compound & space group & system & theory & result & lab value \\
\hline
CuGaSe$_{2}$ with Li impurities at 10^18.8 cm⁻³, obtained under growth conditions of T = 950 °C, anion share 1 and Cu share 1 & - & - & VASP (PBEsol) & log10 of the holes per cm³ 21.07; log10 of the compensating charge per cm³ 19.95; supersaturation -0.784 eV & - \\
Mg$_{3}$Zr & I-43m, #217 & - & r²SCAN & density 3.01 g/cm³; energy above competing phases 77 meV/atom; cohesive energy 2.64 eV/atom; states at Fermi level 0.85 per eV per atom & - \\
Ge$_{5}$O$_{6}$F$_{8}$ & C2/m, #12 & - & r2SCAN+rVV10 & volume 10.2 Å³ per atom & - \\
Sc$_{2}$Co$_{2}$Ga$_{10}$H & Fmm2, #42 & ISPIN = 1 & r²SCAN & formation energy -0.33 eV per atom & - \\
SrCdZnF$_{6}$ & Aea2, #41 & - & r²SCAN & formation energy -3.08 eV per atom & - \\
CsLi2(OH)3 & P21/m & - & r²SCAN & formation energy -1.58 eV per atom & - \\
Mn$_{4}$Rh$_{7}$Ge$_{6}$ & Im-3m, #229 & - & r²SCAN & magnetic moment 0.00 μB per atom & - \\
CrZrO$_{5}$ & P4/n, #85 & - & HSE06 & calculated band gap 2.19 eV & - \\
B2SeS & P3m1 & - & rev-vdW-DF2 & volume 15.0 Å³ per atom & - \\
Ce(HPO3)2 & P-3m1 & - & r2SCAN+rVV10 & magnetic moment 0.00 μB per atom & - \\
samarium orthovanadate & I4$_{1}$/a, #88 & - & r²SCAN & volume 12.4 Å³ per atom & SmVO4 (I41/amd): volume 13.89 Å³/atom (diffraction) \\
Na$_{2}$Mg$_{2}$Hf$_{6}$Tc$_{5}$ & I4/mmm, #139 & - & r2SCAN+rVV10, from the elastic constants & longitudinal sound speed of a polycrystal 3.52 km/s; shear sound speed of a polycrystal 1.95 km/s; Debye temperature from the elastic constants 222 K & - \\